DFT results

AgPAsI (space group #25) / PBEsol+SOC / D(E) averaged from about 0.2 eV below to about 0.2 eV above E_F: 0.372 states/eV per atom / Fermi velocity averaged over the Fermi surface: 7.048 10⁵ m/s
tetragonal platinum(II) sulfide, +3% biaxial strain in the (100) plane / rev-vdW-DF2 / volume per atom: 19 Å3/atom [measured: unstrained PtS (P42/mmc): volume = 18.36 Å³/atom (diffraction)]
InGaSe2 (space group #187) / PET-OMAD-S+D3(BJ) (machine-learned potential) / volume per atom: 25 Å3/atom
ScAl3O6 (space group Cm) / PBE / lattice parameter a: 10.93 Å / unit-cell edge length b: 2.960 Å / c-axis lattice parameter: 6.385 Å / density: 3.711 g cm⁻³ / avg. NN distance r_NN: 1.878 Å / cell angle beta (conventional cell): 105.9 deg
Hf3Zr2S10, ultrathin sheet, +1.5% uniaxial strain along a shortest lattice vector, other dimensions held / RPBE (remark: doubtful) / electron band mass: 0.56 m_e
AlVO4 (aluminum vanadate) (space group #113) / GW (G0W0 from PBEsol) / computed E_g: 2.1 eV
HfMn4Al8 (space group #139), +1.5% shear strain between [110] and [001] / PBE / D(E) averaged from about 0.4 eV below to about 0.4 eV above E_F: 0.666 states/eV per atom / energy difference ΔE with respect to the unstrained lattice: 0.805 meV/atom / shearing stress (τ): 1.216 GPa
RbMgNdHg (space group #216) / MS2 (remark: not the ground state) / E_f: 0.2 eV per atom